Computed values

When FeCo3Ga2 (Cmmm) is calculated with PBEsol, the average volume per atom is 11.5 Å³/atom.
When monoclinic ordered Hg0.5Zn0.25Cd0.25S (Cm) (1 + 1 superlattice) is calculated with PET-MAD-S 1.6 (machine-learned potential), the average volume per atom is 24.1 Å³/atom.
When gamma'-CMo is calculated with PET-OMat-S (machine-learned potential), the average volume per atom is 10.4 Å³/atom.
We ran PET-OMAD-S (machine-learned potential) on trigonal CHf3NZr3 (P312) (2 + 2 superlattice) and found that its average volume per atom is 17.5 Å³/atom.
We ran HSE06 on monoclinic In3Ni4Sn3 (P2/c) (2 + 2 superlattice) and found that its average volume per atom is 17.8 Å³/atom.
We ran r²SCAN on KEuO2 (R-3m) and found that its average volume per atom is 16.9 Å³/atom.
We ran PBEsol on monoclinic HfNTiZn (P2/m) (1 + 1 superlattice) and found that its average volume per atom is 14.0 Å³/atom.
We ran PBEsol on YCu3AsP (P-3m1) (2 + 2 superlattice) and found that its average volume per atom is 15.1 Å³/atom.
When tetragonal PdTa2 (P4/nmm) is calculated with PET-OMat-S (machine-learned potential), the average volume per atom is 17.2 Å³/atom.
When post-perovskite GeMgO3 (Cmcm) is calculated with PBEsol, the average volume per atom is 9.2 Å³/atom. As measured, GeMgO3 (C2/c) has a volume of 10.88 Å³/atom (293 K, diffraction).
When orthorhombic Au2Ba2In (Immm) is calculated with r²SCAN, the average volume per atom is 30.9 Å³/atom.
We ran MS-PBEl on orthorhombic Al2Ti (Cmmm) and found that its average volume per atom is 16.0 Å³/atom. Experimentally, Al2Ti (Cmmm) has a volume of 16.09 Å³/atom (diffraction).
We ran r²SCAN on Hf4Au2AlIn (P4/mmm) (1 + 1 superlattice) and found that its average volume per atom is 19.3 Å³/atom.
When C15 Co2Nb (Fd-3m) is calculated with r²SCAN, the average volume per atom is 12.4 Å³/atom. Experimentally, Co2Nb (Fd-3m) has a volume of 12.95 Å³/atom (diffraction).
When rhombohedral CGaTi2 (R3m) is calculated with PBEsol, the average volume per atom is 13.4 Å³/atom.
We ran rigid-ion Morse (force field) on monoclinic CaMgO6Sn2 (C2/m) (2 + 2 superlattice) and found that its average volume per atom is 11.6 Å³/atom.